Simulation summary

GGA-PBE gives VNbN2 (space group P4/mmm) a calculated band gap of 0.00 eV.

mBJ predicts that 2H delafossite copper(I) gallium oxide has a calculated band gap of 1.15 eV. Experimentally, CuGaO2 (Pna21) has a band gap of 1.47 eV (powder, diffuse reflectance absorption edge).

GGA-PBEsol predicts that tetragonal Zn$_5$Ag$_2$Mn$_3$ (space group P4/mmm) has a calculated band gap of 0.00 eV.

r2SCAN+rVV10 gives TeO3 (space group R-3c) (at 15 GPa) a calculated band gap of 2.54 eV. In experiments on TeO3 (VF3-type rhombohedral (phase I, beta-TeO3), R-3c) at ambient pressure, the band gap is 3.25 eV (powder).